Calculated properties

DFT (r2SCAN) gives Co₂Y₂Te [No. 187] (remark: doubtful; without LO-TO splitting) a highest zone-center phonon of 270 cm-1. PET-OMat-S (machine-learned potential) predicts that Na2ThAs2 [P-3m1] (+1.2% biaxial strain in the (11-20) plane) (remark: without LO-TO splitting) has a highest zone-center phonon of 188 cm-1. DFT (r2SCAN) gives CdPo [No. 216] (remark: without LO-TO splitting) a highest zone-center phonon of 119 cm-1. HSE03 gives BiMgAu [No. 216] (P = 3 GPa) (remark: without LO-TO splitting) a highest zone-center phonon of 182 cm-1. DFT (LDA) gives PtRu [No. 123] (strained +1.8% in shear between [100] and [001]) (remark: without LO-TO splitting) a highest zone-center phonon of 219 cm-1. hybrid DFT (HSE06) gives SrMgAu2Zn2 [P-3m1] (remark: without LO-TO splitting) a highest zone-center phonon of 215 cm-1. PBEsol+D3(BJ) gives 2H-ZnSe ((101̄0)-plane biaxial strain: -4.5%, cell clamped out of plane) (remark: without LO-TO splitting) a highest zone-center phonon of 270 cm-1. Experimentally, unstrained ZnSe (zinc blende, F-43m) has a highest zone-centre phonon of 205 cm⁻¹ (powder, 300 K, Raman scattering). PET-OMAD-S (machine-learned potential) predicts that Ca₂BN₂Cl [No. 166] (remark: without LO-TO splitting) has a highest zone-center phonon of 1743 cm-1. hybrid DFT (HSE06) gives Si₂Ge₃C [No. 44] (biaxial ε∥ = -0.5%, (001) plane) (remark: without LO-TO splitting) a highest zone-center phonon of 674 cm-1. DFT (r2SCAN) gives In2Al2As3P [Amm2] (remark: without LO-TO splitting) a highest zone-center phonon of 387 cm-1. hybrid DFT (HSE06) predicts that Ta₂O₅ [No. 65] (P = 6 GPa) (remark: without LO-TO splitting) has a highest zone-center phonon of 904 cm-1. DFT (r2SCAN) predicts that ordered MgMnSe₀.₅Te₁.₅ [No. 115] (lattice parameters set to Mg₂Zn₂SeTe₃ values) (remark: without LO-TO splitting) has a highest zone-center phonon of 318 cm-1. MACE-MPA-0 (machine-learned potential) gives Al₃P₂As [No. 119] (remark: without LO-TO splitting) a highest zone-center phonon of 427 cm-1. rVV10 predicts that Br₃F [No. 36] (remark: without LO-TO splitting) has a highest zone-center phonon of 377 cm-1. DFT-PBEsol gives GaYSc₆O₁₂ [No. 148] (remark: without LO-TO splitting) a highest zone-center phonon of 640 cm-1. DFT (LDA) gives 1T-SiTe₂ [No. 164] (biaxial ε∥ = -1.2%, (0001) plane) (remark: without LO-TO splitting) a highest zone-center phonon of 298 cm-1. DFT-PBEsol predicts that Ga₃Ru₂ [No. 139] (uniaxial [100] strain of +1.5%, laterally clamped) (remark: without LO-TO splitting) has a highest zone-center phonon of 235 cm-1. DFT (r2SCAN) predicts that GaAl3N4 [R3m] (at 12 GPa) (remark: without LO-TO splitting) has a highest zone-center phonon of 894 cm-1. hybrid DFT (HSE06) gives Al₄Cu₃Ru [No. 123] (remark: without LO-TO splitting) a highest zone-center phonon of 407 cm-1. hybrid DFT (HSE06) gives La3CoAl3Si2 [P-62m] (remark: without LO-TO splitting) a highest zone-center phonon of 291 cm-1. r2SCAN+D3(BJ) predicts that BiSbAlS₄Br [No. 8] (remark: without LO-TO splitting) has a highest zone-center phonon of 369 cm-1. DFT-PBEsol gives LuSi [No. 63] (remark: without LO-TO splitting) a highest zone-center phonon of 370 cm-1. hybrid DFT (HSE06) gives MoTi₂Hf [No. 71] (remark: without LO-TO splitting) a highest zone-center phonon of 264 cm-1. DFT (r2SCAN) predicts that NiRbPF₆ [No. 143] (remark: without LO-TO splitting) has a highest zone-center phonon of 807 cm-1. DFT-PBEsol predicts that VCoGe [P63/mmc] (-2.4% biaxial strain in the (0001) plane, other dimensions held) (remark: without LO-TO splitting) has a highest zone-center phonon of 340 cm-1. DFT-PBEsol gives SiO₂ [No. 9] (remark: without LO-TO splitting) a highest zone-center phonon of 1224 cm-1. In the lab, SiO2 (P42/mnm) shows a highest zone-centre phonon of 966.2 cm⁻¹ (Raman). HSE03+SOC predicts that AlZnAuTi [No. 216] (remark: without LO-TO splitting) has a highest zone-center phonon of 231 cm-1. DFT (r2SCAN) gives Zr₆MoTi₂N₃ [No. 12] (-2% uniaxial strain parallel to [010]) (remark: without LO-TO splitting) a highest zone-center phonon of 673 cm-1. rVV10 predicts that 3R-NbS₂ (remark: without LO-TO splitting) has a highest zone-center phonon of 371 cm-1. When it is measured, the highest zone-centre phonon is 450 cm⁻¹ (3-layer polytype, Raman spectroscopy). DFT (r2SCAN) predicts that ZnBe₃SeTe₃ [No. 6] (remark: without LO-TO splitting) has a highest zone-center phonon of 516 cm-1. PET-MAD-S 1.6 (machine-learned potential) gives Cu₃Rh₂Mo₃ [No. 38] (remark: doubtful: it relaxed to a cell whose proportions differ from the given one's by over 8%; without LO-TO splitting) a highest zone-center phonon of 234 cm-1. DFT-PBEsol predicts that CuAuRb₂Se₂ [No. 12] (remark: without LO-TO splitting) has a highest zone-center phonon of 316 cm-1.